Simulation summary

| Formula | Space group | measured | Functional | Remark | Result |
|---|---|---|---|---|---|
| inverse spinel NiFe2O4 | Imma, No. 74 | - | r2SCANh | - | unit-cell parameter a 5.895 Å; unit-cell edge length b 5.878 Å; cell length c 8.275 Å |
| fergusonite LaNbO4 | - | a = 7.358, b = 11.538, c = 5.213 Å (single crystal, single-crystal X-ray diffraction, on the paper's own axes) | r2SCAN0 | - | unit-cell parameter a 7.330 Å; unit-cell edge length b 11.490 Å; cell length c 5.191 Å; β 130.96 degrees |
| RbSb | P212121 | a = 7.315, b = 7.197, c = 12.815 Å (on the paper's own axes) | PBE0 | - | unit-cell parameter a 7.233 Å; unit-cell edge length b 7.472 Å; cell length c 12.933 Å |
| cubic BaF2 | Fm-3m, No. 225 | a = 6.2 Å (fluorite type) | r2SCANh | - | unit-cell parameter a 6.187 Å |
| ScAu2 | I4/mmm | a = 3.508, c = 8.725 Å (MoSi2 type) | rVV10 | - | unit-cell parameter a 3.590 Å; cell length c 8.901 Å |
| full-Heusler Pd2HfIn | - | a = 6.534 Å (polycrystal, powder X-ray diffraction) | HSE06+D3 | - | unit-cell parameter a 6.453 Å |
| LiNiPO4 | Pnma, No. 62 | a = 10.02 Å (olivine, orthorhombic Pnma, Pnma setting, on the paper's own axes) | LDA | - | unit-cell parameter a 9.792 Å; unit-cell edge length b 5.726 Å; cell length c 4.602 Å |
| β-PbO2 | P4_2/mnm, No. 136 | a = 4.946, c = 3.379 Å (rutile) | PBE+D3 | - | unit-cell parameter a 5.029 Å; cell length c 3.439 Å |
| B2 TiOs | Pm-3m | a = 3.081 Å (B2) | revPBE+D3 | - | unit-cell parameter a 3.049 Å |
| CsHoZnTe3 | Cmcm, No. 63 | a = 4.376, b = 16.721, c = 11.582 Å (153 K, X-ray diffraction, on the paper's own axes) | PBEsol | - | unit-cell parameter a 4.338 Å; unit-cell edge length b 16.777 Å; cell length c 11.456 Å |
| Ni2MnIn | Fm-3m | a = 6.071 Å (X-ray diffraction) | HSE06+D3 | D3 may have made this false | unit-cell parameter a 6.032 Å |
| half-Heusler TiCoSb | - | a = 5.883 Å (C1b half-Heusler, X-ray powder diffraction) | vdW-DF-cx | - | unit-cell parameter a 5.829 Å |
| PbCrO4 | P21/c | b = 7.438 Å (single crystal, single-crystal X-ray diffraction, on the paper's own axes) | PBE+U | - | unit-cell parameter a 6.919 Å; unit-cell edge length b 7.649 Å; cell length c 8.829 Å; β 126.62 degrees |
| 1T-TiTe2 | P-3m1, No. 164 | a = 3.777, c = 6.498 Å (diffraction structure refinement) | LAK | - | unit-cell parameter a 3.864 Å; cell length c 7.128 Å |
| ScNi | Pm-3m | a = 3.171 Å (diffraction) | vdW-DF-cx | - | unit-cell parameter a 3.127 Å |
| NdFeO3 | Pnma, No. 62 | a = 5.584, b = 7.764, c = 5.453 Å (powder XRD, on the paper's own axes) | revTPSS | - | unit-cell parameter a 5.622 Å; unit-cell edge length b 7.757 Å; cell length c 5.434 Å |
| B2 MgAg | - | a = 3.287 Å (CsCl type (B2)) | rVV10 | - | unit-cell parameter a 3.338 Å |
| half-Heusler ZrNiSn | - | a = 6.11 Å (half-Heusler, MgAgAs type) | revPBE+D3 | - | unit-cell parameter a 6.059 Å |
| C14 Laves phase TiCr2 | - | a = 4.932, c = 7.961 Å (MgZn2 type (C14), high-temperature form) | vdW-DF2 | - | unit-cell parameter a 4.958 Å; cell length c 7.932 Å |
| HfB2O5 | P2_1/c, No. 14 | a = 4.385, b = 6.906, c = 8.976 Å (X-ray diffraction, on the paper's own axes) | revTPSS | - | unit-cell parameter a 4.388 Å; unit-cell edge length b 6.923 Å; cell length c 8.993 Å; β 90.74 degrees |
| TiCl4 | P2_1/c, No. 14 | - | HSE06 | it relaxed far from the starting structure | unit-cell parameter a 10.922 Å; unit-cell edge length b 7.104 Å; cell length c 10.912 Å; β 103.69 degrees |
| LaPd2As2 | I4/mmm, No. 139 | - | rVV10 | - | unit-cell parameter a 4.402 Å; cell length c 10.597 Å |
| chalcopyrite CdSiAs2 | I-42d | a = 5.884, c = 10.882 Å (chalcopyrite, 298 K) | PBE+D3 | - | unit-cell parameter a 5.900 Å; cell length c 10.910 Å |
| chalcopyrite CdSnAs2 | - | a = 6.094, c = 11.918 Å (chalcopyrite, x-ray diffraction) | PBE0 | - | unit-cell parameter a 6.140 Å; cell length c 12.011 Å |
| TlHgCl3 | Pnma | a = 9.16, b = 4.355, c = 14.04 Å (powder X-ray diffraction, on the paper's own axes) | RPBE | it relaxed far from the starting structure | unit-cell parameter a 11.516 Å; unit-cell edge length b 4.875 Å; cell length c 15.539 Å |
| α-Ti | - | a = 2.95, c = 4.683 Å (293 K) | r2SCAN+D4 | - | unit-cell parameter a 2.931 Å; cell length c 4.630 Å |
| CrC6O6 | Pnma | a = 11.474, b = 10.894, c = 6.189 Å (11 K, diffraction, on the paper's own axes) | PBE | - | unit-cell parameter a 12.712 Å; unit-cell edge length b 11.827 Å; cell length c 6.806 Å |
| BaTm2ZnO5 | Pnma, No. 62 | a = 12.255, b = 5.678, c = 7.019 Å (diffraction, on the paper's own axes) | LDA | - | unit-cell parameter a 11.975 Å; unit-cell edge length b 5.551 Å; cell length c 6.849 Å |
| delta-NbN | - | a = 4.37 Å (NaCl type) | PBE0 | - | unit-cell parameter a 4.380 Å |
| Rh2VSn | I4/mmm | a = 4.062, c = 7.291 Å (tetragonally distorted Heusler) | PBE+D3 | - | unit-cell parameter a 4.030 Å; cell length c 7.330 Å |
| tetragonal SrC2 | - | a = 4.11, c = 6.68 Å (tetragonal) | HSE06+D3 | - | unit-cell parameter a 4.047 Å; cell length c 6.735 Å |
| rhombohedral Sb2Te3 | R-3m | a = 4.25 Å (hexagonal cell) | r²SCAN | - | unit-cell parameter a 4.305 Å; cell length c 31.958 Å |